First-principles data

Task: estimate the MS1 result for AuBaO$_2$ in C2/m (remark: doubtful: it includes the strain energy of another functional's geometry).
Answer: enthalpy of formation -1.6 eV/atom

Task: estimate the HSE06 result for a Se$_{Br}$ center (23-fold site) in Sr$_7$H$_{12}$Br$_2$ in P-6 (on 1 of 4 sublattice sites) (remark: doubtful: a missing or small moment may come from starting with too little spin, or none).
Answer: calculated largest eigenvalue gap in the neighborhood of the Fermi level 4.603 eV

Task: estimate the r²SCAN result for RhNbSb (110) in F-43m (4.3 Å thick layer).
Answer: mean nearest-neighbour distance 2.507 Å, slab thickness between the outermost nuclei 2.664 Å and minimum interatomic distance 2.424 Å

Q: What does SCAN give for a sheet of In2Ga2S3Se in Cm (1 layer) (remark: doubtful)?
A: The ionization potential (IP) is 6.5 eV.

Q: What does SG4 give for Pb$_3$SeTe$_2$ (010) in Pmmn (9.5 Å thick layer)?
A: The calculated band gap E$_g$ is 0.8 eV.

Task: estimate the PET-OMat-S (machine-learned potential) result for Co$_6$Ti$_2$B (111) in Fm-3m (16.7 Å thick layer).
Answer: surface energy σ 2.5 J m⁻²

Task: estimate the vdW-DF2 result for a Zn$_{Co}$ center in AgCoBa$_2$N in P4/mmm (on 1 of 6 sublattice sites).
Answer: electronic DOS in a window of about ±0.4 eV centered on the Fermi energy 0.539 states/eV per atom

Task: estimate the BLYP result for a Ni$_{Cu}$ center (4-fold site) in InCu$_3$O$_6$ in C2/m (on 1 of 9 sublattice sites) (remark: doubtful: the run may have ended in a false, metastable or unconverged electronic or spin state).
Answer: total spin magnetic moment of the cell 0.033 μB and maximum site-projected spin moment 0.024 μB

Task: estimate the LDA result for Ti substituting for Y (next to 12 Si) in Y2PtSi3 in P6/mmm (1 in 8) (remark: doubtful: it includes the strain energy of another functional's geometry).
Answer: substitution energy E$_{sub}$ 2.1 eV

Task: estimate the r2SCAN+D3(BJ)-ATM+SOC result for MoTiHf$_2$N$_2$ (010) in Amm2 (14.9 Å thick layer).
Answer: electronic DOS in a window of about ±0.2 eV centered on the Fermi energy 0.586 states/eV per atom

Q: What does GGA-PBEsol give for the (010) surface of LiNd2O3H in Immm (7.3 Å film)?
A: The maximum site-projected spin moment is 2.854 μB.

Task: estimate the vdW-DF-C09 result for the (110) surface of TiMnFeCo in F-43m (6.1 Å film) (remark: doubtful).
Answer: magnetic moment per atom 1.4 Bohr magnetons per atom

Task: estimate the r²SCAN result for ordered Zr$_{0.5}$Ti$_{0.5}$Si$_{0.5}$Ge$_{0.5}$ (010) in Pm (5.5 Å thick layer).
Answer: calculated band gap E$_g$ 0.0 eV

Q: What does GGA-PBEsol give for the (100) surface of Ba2Cu2Cd2S5 in C2/m (6.6 Å film)?
A: The calculated minimum direct band gap is 1.164 eV.
Experimentally, bulk Ba2Cu2Cd2S5 (C2/m) has a band gap of 2.21 eV (UV-vis diffuse reflectance).

Q: What does N12-SX give for a Ti$_{V}$ center in ordered VCl$_{1.5}$Br$_{1.5}$ in P-62m (x_Ti = 25%)?
A: The total spin magnetic moment of the cell is 7 μB and the maximum site-projected spin moment is 1.942 μB.

Task: estimate the LDA result for zirconium disulphide in R-3m.
Answer: m$_e$* 0.38 m_0